K₃Ta₂BiO₉ in P3̄m1, trigonal | SCAN+rVV10 | calculated E_g 1.8 eV
CaCo₂As₂ in P3̄m1, trigonal | HSE | lowest optical-branch frequency at the BZ center (negative for an imaginary mode) 102.5 cm-1
BiGaO3 in Pcca | MACE-MPA-0+D3(BJ) (machine-learned potential) | formation enthalpy -1.8 eV/atom
MnGa₂Se₄ in I4̄2m, tetragonal | GGA-PBEsol | a-axis length 5.425 Å | c-axis length 11.36 Å | D_calc 5.071 g cm⁻³ | average nearest-neighbor distance 2.437 Å
LuBiO3 in R-3, on the lattice of LaBiO3 | r²SCAN | average nearest-neighbor distance 2.192 Å | avg. NN distance at the Lu site (6 neighbors) 2.316 Å
Ta2Se in P4/nmm, +0.8% uniaxial strain along [100] | HSE06+D3(BJ) | calculated E_g 0.0 eV; vs lab value: unstrained Ta2Se (P4/nmm): band gap = 0 eV (a metal, no gap)
ScCuCoGa in F4̄3m, cubic | GGA-PBEsol | C44 68.73 GPa | intraband plasma frequency ω_p (isotropic average) 4.674 eV | directionally averaged resistivity–mean free path product 8.962 10⁻¹⁶ Ω m² | Poisson's ratio (Hill) 0.346 | longitudinal acoustic velocity (polycrystalline average) 5.297 km s⁻¹ | isotropic aggregate V_S 2.571 km s⁻¹
Cd₂MnI₅Cl in Cm, monoclinic | r2SCAN+rVV10 | atomic volume 34 A^3/atom
RhAlF₆ in R3̄, rhombohedral | GGA-PBEsol (remark: without LO-TO splitting) | maximum zone-center phonon frequency (no LO-TO splitting) 645 cm-1
Nb4CuAl in I422 | WC | mean density of states in a window of roughly ±0.2 eV centred on E_F 0.902 states/eV per atom
Mg₂Sn₃S₃Se₂ in R3̄m, rhombohedral, cell parameters taken from Mg₂Pb₃S₃Se₂ | HSE | calculated E_g 0.6 eV
NaLi₂AsBr₆ in R3̄, rhombohedral | GGA-PBEsol (remark: without LO-TO splitting) | maximum zone-center phonon frequency (no LO-TO splitting) 297 cm-1